Calculated properties

| Crystal | Space group | System | Functional | Remark | Formation energy [eV per atom] | observed |
|---|---|---|---|---|---|---|
| ordered Hf0.5Zr0.5C | P4/mmm, #123 | - | GGA-PBE | - | -1.0 | - |
| cesium lead iodide | Pm-3m, #221 | - | LDA+SOC | doubtful: it includes the strain energy of another functional's geometry | -1.2 | CsPbI3 (Pnma): formation enthalpy = -538.9 kJ/mol (solution calorimetry in DMSO) |
| Au2Ga2SSe3 | P3m1 | - | LDA | doubtful: it includes the strain energy of another functional's geometry | 0.0 | - |
| Zn2PBr | R3m, #160 | - | LDA | - | -0.4 | - |
| KAu3O2 | P-3m1, #164 | - | MS2 | doubtful: it includes the strain energy of another functional's geometry | -0.2 | - |
| ordered Ge0.2Si0.8C | I-4, #82 | - | AM05 | doubtful: it includes the strain energy of another functional's geometry | -0.1 | - |
| TaPO | P21/c, #14 | - | TPSS | doubtful: it includes the strain energy of another functional's geometry | -1.4 | - |
| Ru2IrNiSi8 | R3m, #160 | - | SevenNet-l3i5 (machine-learned potential) | - | -0.4 | - |
| Dy3Fe2Si3 | Cmcm, #63 | - | GGA-PBE | - | -0.7 | - |
| Sc2Hf3C4N | R3m, #160 | - | GGA-PBEsol | - | -1.1 | - |
| InVP2Cl2 | Amm2 | - | PBE+D3(BJ) | - | -0.4 | - |
| HfPtSiP | P4/nmm, #129 | - | MACE-MPA-0 (machine-learned potential) | - | -0.6 | - |
| CdLaYO4 | I4mm, #107 | - | revPBE | doubtful: it includes the strain energy of another functional's geometry | -2.2 | - |
| ScAg3C | Pm-3m | - | PET-OMat-S (machine-learned potential) | - | 0.6 | - |
| BNbO4 | Cmmm, #65 | - | rev-vdW-DF2 | - | -2.1 | - |
| TiWN2 | P-6m2, #187 | - | GGA-PBE | - | -1.0 | - |
| MnFeCo | I4mm, #107 | - | GGA-PBEsol | doubtful: it includes the strain energy of another functional's geometry | 0.0 | - |
| CoCu2Al3 | P4/mmm, #123 | - | GGA-PBEsol | - | -0.4 | - |
| PtMg2 | Fm-3m | - | GGA-PBE | - | -0.6 | PtMg2 (I4/mcm): formation enthalpy = -195.6 kJ/mol, or -0.6758 eV/atom (powder, 298 K, solution calorimetry in tin) |
| SnIn2Se2Te2 | R3m, #160 | - | rev-vdW-DF2 | - | -0.4 | - |
| PbCdTe2O6 | Pm | - | MACE-MPA-0 (machine-learned potential) | - | -1.2 | - |
| Ge3C | P2/m, #10 | - | PET-OMat-S (machine-learned potential) | - | 0.5 | - |
| GeHf3O8 | Cmcm, #63 | - | GGA-PBE | - | -3.0 | - |
| BaPbTi2O6 | P4mm, #99 | - | MACE-MPA-0 (machine-learned potential) | - | -2.8 | - |
| GaInO3 | R32 | - | SevenNet-0 (machine-learned potential) | - | -1.7 | - |
| AuHF2 | P4/mmm, #123 | - | GGA-PBE | - | -0.5 | - |
| BaCuP | P63/mmc, #194 | - | PET-OMat-S (machine-learned potential) | - | -0.7 | - |
| WTiS2Se2 | Cm, #8 | - | optB88-vdW | doubtful: it includes the strain energy of another functional's geometry | -0.9 | - |
| ordered Hf0.75Zr0.25O2 | P1, #1 | P1 order with 41% unlike pairs | GGA-PBEsol | - | -3.7 | - |
| BeCl2 | Fm-3m | - | PET-OMAD-S+D3(BJ) (machine-learned potential) | - | -0.5 | BeCl2 (phase not stated): formation enthalpy = -511.7 kJ/mol (298 K) |
| InSb3Se2Te4 | - | ultrathin sheet | GGA-PBE | - | -0.2 | - |
| WC-type vanadium nitride | - | - | GGA-PBE | - | -1.2 | VN (cubic, Fm-3m): formation enthalpy = -217.1 kJ/mol (298 K) |